DFT results

formula  symmetry  case  experiment  theory  remark  result
Zn6SeS5  P-62m  -  -  WC  doubtful: it includes the strain energy of another functional's geometry  formation energy -0.51 eV per atom
YAu intermetallic  Cmcm  in the YPd lattice  -  HSE  -  lowest optical phonon at the zone centre (negative if imaginary) 76.92 cm⁻¹
ordered Ba0.5Sr0.5TaNO2  I4mm  -  -  HLE16  -  mean electronic relative permittivity 5.302; long-wavelength refractive index (mean over directions) 2.303
cesium lithium cadmium selenide CsLiCdSe2  I-4m2  -  -  HSE  -  volume 29.0 Å³ per atom
zinc-blende BP  F-43m  -3.6% uniaxial strain along [001], other dimensions held  unstrained BP (zinc blende, F-43m): band gap = 2.0 eV  GGA-PBEsol  -  calculated band gap 0.52 eV
rubidium palladium sulfide Rb2PdS2  Immm  in the K2PdS2 lattice  -  r2SCAN+D3(BJ)  -  static dielectric constant 7.4
MgScZnNi intermetallic  F-43m  -  -  PET-OMat-S (machine-learned potential)  -  volume 16.4 Å³ per atom
AgCuCdSiTe4  I-4  biaxially strained by +2% in the (110) plane  -  CAM-B3LYP+SOC  -  calculated band gap 3.13 eV
V3Zn6Al2Ga intermetallic  C2/m  biaxially strained by -0.75% in the (001) plane  -  HSE  -  calculated band gap 0.00 eV
zirconium molybdenum silicide Zr3MoSi2  Cmmm  -  -  HSE  -  lowest optical phonon at the zone centre (negative if imaginary) 128.7 cm⁻¹
CsLiSnBr2Cl4  C2  -  -  GGA-PBEsol  -  volume 32.9 Å³ per atom
beryllium copper bromide BeCu2Br4  I-42m  -  -  r²SCAN  -  hole mass (harmonic mean over directions) 1.355 m_e; highest zone-centre vibration of the computed cell 466.1 cm⁻¹
Tl3In2Cl2Br3  Cm  biaxially strained by +2.4% in the (001) plane  -  CHGNet 0.3.0 (machine-learned potential)  without LO-TO splitting  highest zone-center phonon 109 cm⁻¹
HfFeIrZn intermetallic  F-43m  -  -  MACE-MPA-0 (machine-learned potential)  -  formation energy -0.39 eV per atom
HfTaIn4 intermetallic  P4/mmm  biaxially strained by -1% in the (001) plane  -  HSE  -  lowest optical phonon at the zone centre (negative if imaginary) 62.06 cm⁻¹
Al3NPAs  Imm2  at 10 GPa  -  HSE  -  calculated smallest direct gap 1.429 eV
magnesium mercury zinc telluride MgHgZnTe3  Pmm2  -  -  HSE  -  calculated band gap 1.42 eV
Ti3Zn2Ga intermetallic  P4/mmm  -  -  optB88-vdW  -  density of states within about 0.2 eV of the Fermi level 0.997 states/eV per atom
ZnAlAsS  R3m  +3% equibiaxial strain in (10-10), other strain components zero  -  PET-MAD-S 1.6 (machine-learned potential)  -  energy relative to the unstrained cell 18.66 meV/atom; mean in-plane stress, positive in tension 4.413 GPa
AgBrCl  P21/m  +2% uniaxial strain along [010], other dimensions held  -  GFN1-xTB (tight binding)  doubtful: it relaxed to a cell whose proportions differ from the given one's by over 8%  lowest optical phonon at the zone centre (negative if imaginary) 26.96 cm⁻¹
Si2C3  C2/m  -  -  HSE12  -  volume 9.8 Å³ per atom
cesium indium iodide Cs3In2I5  C2/m  -  -  r²SCAN  -  electron effective mass 0.81 electron masses
strontium gold fluoride SrAuF5  P-1  -  -  rVV10  -  calculated band gap 2.11 eV
chalcopyrite BeSiP2  -  -  -  DFT-LDA  -  formation energy -0.40 eV per atom
Pb3Bi2Se6  R-3m  -  -  rVV10  without LO-TO splitting  highest zone-center phonon 159 cm⁻¹
PdIn2 intermetallic  I4/mcm  biaxially strained by -0.8% in the (100) plane  -  vdW-DF-cx  -  density of states within about 0.2 eV of the Fermi level 0.380 states/eV per atom
Ga3GeCN3  Pm  at 4.5 GPa  -  BEEF-vdW  -  volume 11.7 Å³ per atom
Cu2ZnSnS4  I-4  +3% uniaxial strain along [001]  unstrained Cu2ZnSnS4 (I-4): volume = 20.02 Å³/atom (293 K, diffraction)  SevenNet-l3i5 (machine-learned potential)  -  volume 20.5 Å³ per atom
indium aluminum gallium nitride InAl2Ga3N6  P1  -  -  GGA-PBEsol  -  bulk modulus 183 GPa
CaMgCdSb2  Cm  -  -  DFT-LDA  doubtful  electron effective mass 0.28 electron masses
Ta4CN  I-4m2  -  -  SevenNet-l3i5 (machine-learned potential)  -  volume 13.9 Å³ per atom
In2GaAlP3Sb  Cm  -1% biaxial strain in the (001) plane  -  r²SCAN  -  lowest optical phonon at the zone centre (negative if imaginary) 60.85 cm⁻¹